According to MACE-MPA-0 (machine-learned potential), MnFe3B4 (C2/c) has a heat of formation of -0.42 eV/atom.
At the LDA level, TiTaCr (Imma) (remark: doubtful: it includes the strain energy of another functional's geometry) shows a heat of formation of 0.00 eV/atom.
According to PBEsol+SOC, MnCuZn6 (P4/mmm, no. 123) has an electronic density of states near the Fermi level (within about 0.2 eV) of 0.347 states/eV per atom, a largest single-site spin moment (m_max) of 2.960 μ_B and a maximum absolute local orbital moment of 0.013 μ_B.
According to PET-OMat-S (machine-learned potential), Ta2Ir (I4/mmm) has a heat of formation of -0.36 eV/atom.
At the MACE-MPA-0 (machine-learned potential) level, Ba2IrZnS6 (Fm-3m, no. 225) (remark: without LO-TO splitting) shows an ω_max(Γ) of 323 1/cm.
At the r²SCAN level, ordered Mg0.5Cd0.5SnO3 (R3, no. 146) shows a heat of formation of -2.00 eV/atom.
At the rev-vdW-DF2 level, WTiSSe3 (C2/m, no. 12) (P = 1.5 GPa) shows an electronic density of states near the Fermi level (within about 0.4 eV) of 0.616 states/eV per atom.
At the HSE06 level, monoclinic Ba2BiTaO6 (+2% uniaxial deformation along [100]) shows a theoretical smallest valence-to-conduction band gap at the same k-point of 3.594 eV. In the lab, Ba2BiTaO6 (R-3) shows a band gap of 3.2 eV (film, 40 nm, optical absorption).
At the PBEsol level, Ni3CoSn3 (Cm, no. 8) shows a theoretical band gap of 0.00 eV.
According to PET-MAD-S 1.6 (machine-learned potential), MgPb3TeS2Se (P1, no. 1) (P = 1 GPa) has an atomic volume of 26.8 A^3/atom.
According to r²SCAN, CsKZn2P2 (P-3m1) has a compression modulus of 41 GPa.
According to r2SCANh, Ti3SnO8 (P2, no. 3) (+1.5% strain along [100], no Poisson relaxation) has a theoretical smallest valence-to-conduction band gap at the same k-point of 3.819 eV.
At the PBEsol+SOC level, BaMn2Pb2 (I4/mmm) shows an electronic density of states near the Fermi level (within about 0.2 eV) of 0.414 states/eV per atom, a largest single-site spin moment (m_max) of 3.649 μ_B and a maximum absolute local orbital moment of 0.077 μ_B.
At the HSE06 level, H-type La2Si2O7 (-0.8% uniaxial deformation along [010]) shows a theoretical smallest valence-to-conduction band gap at the same k-point of 6.919 eV.
At the PBEsol level, TlGaCl6 (C2, no. 5) shows an electron band mass of 0.87 m₀.
At the r²SCAN level, YScSe (P4/nmm) (-0.8% biaxial strain in the (001) plane) shows an atomic volume of 21.7 A^3/atom.
At the HSE06+D3 level, C5H10N10O2 (P-1, no. 2) shows a theoretical smallest valence-to-conduction band gap at the same k-point of 4.726 eV and a directionally averaged hole effective mass (harmonic mean) of 4.182 m₀.
At the PBEsol level, IrPt4Ag3 (P3m1) (+1% biaxial strain in the (0001) plane) shows an a-axis lattice constant of 2.783 angstrom, a lattice parameter c of 18.58 angstrom, a mass per unit volume of 17.27 g/cm3, an average nearest-neighbor distance of 2.765 angstrom, a shortest center-to-vertex distance in the Ag coordination polyhedron of 2.783 angstrom and a distance from silver to the furthest atom in its first coordination sphere of 2.884 angstrom.
At the rev-vdW-DF2 level, ordered Hf0.75Zr0.25S1.25Te0.75 (P3m1, no. 156) shows a heat of formation of -1.38 eV/atom.
According to PET-OMat-S (machine-learned potential), MnFe7 (Im-3m, no. 229) has a longitudinal wave velocity of the polycrystalline aggregate of 5.549 km/s, an aggregate shear-wave velocity VS of 3.179 km/s and a θD from the mean sound velocity of 468.4 K.
According to PBEsol, Mg4CuGa (I422, no. 97) (P = 6 GPa) has an electronic density of states near the Fermi level (within about 0.2 eV) of 0.365 states/eV per atom.
At the r²SCAN level, SrLa2HfO6 (R-3) shows a θD from the mean sound velocity of 373.5 K.
At the PBEsol level, Ba2SrS3 (P-3m1, no. 164) shows an elastic constant C13 of 35.12 GPa, an elastic constant C33 of 76.83 GPa, an elastic constant C44 of 37.44 GPa, a ν_VRH of 0.257, a longitudinal wave velocity of the polycrystalline aggregate of 4.508 km/s and an aggregate shear-wave velocity VS of 2.579 km/s.
According to rSCAN, a 2D sheet of PbI2 (-0.5% equibiaxial in-plane strain) has an electron band mass of 0.28 m₀.